OFR2 predicts that SrLaRu2Ge2 (P4mm) has a volume of 22.2 Å³ per atom. rVV10 predicts that C18H14O2Se2 (P-1) (-1.5% biaxial strain in the (001) plane) has a volume of 10.5 Å³ per atom. OFR2 gives Ni2AuSn2 (P3m1) a formation energy of -0.19 eV per atom. GGA-PBEsol predicts that FePdNi6 (P4/mmm) has a shear modulus (Hill average) of 98.46 GPa, a Young's modulus (Hill average) of 257.4 GPa, an elastic constant C11 of 376.3 GPa, an elastic constant C12 of 110.1 GPa, an elastic constant C13 of 182.8 GPa and an elastic constant C33 of 297.7 GPa. MACE-MPA-0 (machine-learned potential) gives digadolinium carbide (R-3m) (-1% uniaxial strain along [0001]) an energy relative to the unstrained cell of 0.414 meV/atom and a uniaxial stress, positive in tension of -0.562 GPa. HSE gives Cu4Zn2SiGeO4Te4 (Amm2) a theoretical band gap of 0.00 eV. LAK predicts that tetragonal chromium monoboride (at 15 GPa) has a theoretical band gap of 0.00 eV. Experimentally, CrB (orthorhombic, Bf type, Cmcm) at ambient pressure has a band gap of 0 eV (metallic, no gap). HSE06+D3 gives C4H5F3O3 (P-1) (at 4.5 GPa) a lattice constant a of 5.673 Å, a lattice constant b of 5.619 Å, a lattice constant c of 8.820 Å, a density of 2.167 g/cm³, a mean distance to the nearest neighbour of 1.168 Å and a shortest distance from C to its first shell of neighbours of 1.081 Å. Measurements on C4H5F3O3 (P-1) find a = 5.863, b = 5.987, c = 9.609 Å (single crystal, 100 K, single-crystal X-ray diffraction, on the paper's own axes). AM05 predicts that Ni5Si (Pmmn) (spins ferromagnetic) has a density of states within about 0.4 eV of the Fermi level of 1.259 states/eV per atom and a largest spin moment on one atom of 0.000 μB. PBEsol0 gives Sr2CuP2O8 (C2/m) a theoretical band gap of 4.28 eV. N12-SX predicts that ZrTiSi4 (P-1) (+3% shear strain between [100] and [010]) has a theoretical band gap of 0.00 eV. GGA-PBEsol gives Hg2Li2SrP2 (R-3m) a volume of 20.0 Å³ per atom.